formula; symmetry; system; method; remark; result; experiment
hexagonal CuBiO2; P6_3/mmc; -; PBEsol; doubtful; static permittivity 52.7; -
Ba2RuMgN; P4/mmm; -; SevenNet-0 (machine-learned potential); -; "shear modulus (Hill average) 16.23 GPa; Young's modulus (Hill average) 43.43 GPa; elastic constant C11 55.97 GPa; elastic constant C12 17.37 GPa; elastic constant C13 34.86 GPa; elastic constant C33 187.3 GPa"; -
cubic IrSn2; Fm-3m; -; HSE12s; -; "density of states within about 0.2 eV of the Fermi level 0.351 states/eV per atom; mean Fermi velocity 9.071 10⁵ m/s; shear modulus (Hill average) 37.78 GPa; Young's modulus (Hill average) 103.8 GPa; elastic constant C11 191.9 GPa; elastic constant C12 108.2 GPa"; -
orthorhombic Ti3Co3IrAl; C222_1; -; PET-OMat-S (machine-learned potential); -; "shear modulus (Hill average) 86.57 GPa; Young's modulus (Hill average) 220.8 GPa; Poisson's ratio (Hill average) 0.275; longitudinal speed of sound in a polycrystal 5.809 km/s; transverse speed of sound in a polycrystal 3.236 km/s; elastic Debye temperature 450.0 K"; -
hexagonal MgZnSe2; P-6m2; -; PBEsol; -; bulk modulus 57 GPa; -
MgZnPbTiO6; R3; -; HSE06; -; computed band gap 3.30 eV; -
monoclinic C3H5AuClN; P2_1/m; pressurized to 2 GPa; HSE06+D3; -; "lattice constant a 4.141 Å; lattice constant b 6.050 Å; lattice constant c 9.886 Å; density 3.872 g/cm³; mean distance to the nearest neighbour 1.283 Å; shortest distance from C to its first shell of neighbours 1.087 Å"; C3H5AuClN (P21/m): a = 4.463, b = 6.301, c = 10.063 Å (single crystal, 203 K, single-crystal X-ray diffraction, on the paper's own axes)
monoclinic AlB3N4; Cm; -; ωB97X; -; computed smallest direct gap 9.575 eV; -
trigonal Ga5Al3TeSe7; P3m1; -; HSE06+D3; -; "computed smallest direct gap 1.367 eV; hole mass (harmonic mean over directions) 0.272 m_e"; -
tetragonal LaBi2O4Cl; P4/mmm; (001)-plane biaxial strain: +1%; CHGNet 0.3.0 (machine-learned potential); -; "energy relative to the unstrained cell 1.730 meV/atom; mean in-plane stress, positive in tension 1.469 GPa"; -
tetragonal LaCoGe; P4/nmm; collinear AFM, moments changing sign from one (110) plane to the next; HISS; -; computed band gap 0.00 eV; -
monoclinic ZrPd3Ge4; Pm; -; MACE-MPA-0 (machine-learned potential); doubtful: it relaxed to a cell whose proportions differ from the given one's by over 8%; energy of formation -0.43 eV/atom; -
CdGa2O4; P-42m; -; PBEsol; -; bulk modulus 96 GPa; -
InAlS2; I4/mcm; -; PET-OMAD-S (machine-learned potential); doubtful: it includes the strain energy of another functional's geometry; energy of formation -0.84 eV/atom; -
hexagonal LaCoZn; P-62m; keeping the LaIrZn lattice; HLE17; -; density of states within about 0.2 eV of the Fermi level 0.794 states/eV per atom; -
InAl5P2As4; P3m1; -; SevenNet-0 (machine-learned potential); -; volume 23.4 Å³/atom; -